crystal, space group, system, functional, remark, result, observed
PO2, Pmn21, -, r²SCAN+rVV10, -, bulk elastic modulus 47 GPa, -
IrI2Br2, Immm, -, r²SCAN+rVV10, -, ρ_calc 6.15 g/cm^3; ΔE vs. competing phases 98 meV/atom; cohesion energy 2.86 eV atom⁻¹; density of states at the Fermi level 0.27 per eV per atom, -
Fe2Pd6B, Fm-3m, "double counting: fixed, bands: r2scan, kelvin: 600", r²SCAN+DMFT at 600 K with a fixed double counting, -, magnetic-ion contribution to the states at the poorer edge of the DMFT gap (0 if there is no gap or a wide band sets it) 0.00 %; mean persistent Fe moment (DMFT) 2.99 μB, -
W4MnSi2, C2/c, -, r²SCAN, -, average volume per atom 14.0 Å³/atom, -
ordered Cs0.25K0.5Na0.25Ge0.5Si0.5, Pnma, -, r²SCAN, -, average volume per atom 33.0 Å³/atom, -
RhAu2Al6, I4/mmm, -, r²SCAN, -, average volume per atom 17.6 Å³/atom, -
Gd2RuO5, C2/m, -, r²SCAN, the magnetic order is undecided, largest site-resolved magnetic moment 6.86 μB; volume magnetization μ_0M 0.00 T; energy by which FM order is favored over the best competing order -6 meV per magnetic atom, -
PtSe2, R-3m, -, r²SCAN+rVV10, -, average volume per atom 22.6 Å³/atom, PtSe2 (P-3m1): volume = 20.18 Å³/atom (diffraction)